{"formula": "C5H5Cl3GaN", "sg": "No. 14", "xc": "LDA", "ΔH_f [eV per atom]": -0.49}
{"formula": "TiS3", "sg": "P21/m", "case": "+1.5% shear strain between [010] and [001]", "xc": "r²SCAN50", "computed direct band gap [eV]": 3.555, "experimental value": "unstrained TiS3 (P21/m): band gap = 0.9 eV (77 K, photocurrent spectroscopy)"}